Calculated properties

sodium lithium molybdenum oxide Na₂Li₂MoO₄ (#12); hybrid DFT (HSE06) (remark: doubtful: differences from other cells or methods may come from unequal k-meshes, smearings or other settings); largest atomic spin magnetic moment 1.274 Bohr magnetons
FeTeCl₇ (#1), at 2 GPa; DFT (LDA); largest atomic spin magnetic moment 3.578 Bohr magnetons
spinel CoFe₂O₄ (#227), at 1.5 GPa; DFT-PBEsol; largest atomic spin magnetic moment 2.187 Bohr magnetons
chromium nickel telluride CrNi₂Te₄ (#12); hybrid DFT (HSE06) (remark: doubtful); largest atomic spin magnetic moment 3.108 Bohr magnetons
wolframite-type NiMoO₄, at 5 GPa; hybrid DFT (HSE06); largest atomic spin magnetic moment 1.718 Bohr magnetons [expt.: NiMoO4 (C2/m) at ambient pressure: ordered moment 1.62 μB (for Ni, 1.5 K, neutron powder diffraction)]
Sr2NiTaO6 (Fm-3m), spins alternating (001) planes; hybrid DFT (HSE06); largest atomic spin magnetic moment 1.229 Bohr magnetons
Gd15GaAl4 (R3); PBE+U; largest atomic spin magnetic moment 7.220 Bohr magnetons
CaFeBi2O6 (R3); LAK; largest atomic spin magnetic moment 1.766 Bohr magnetons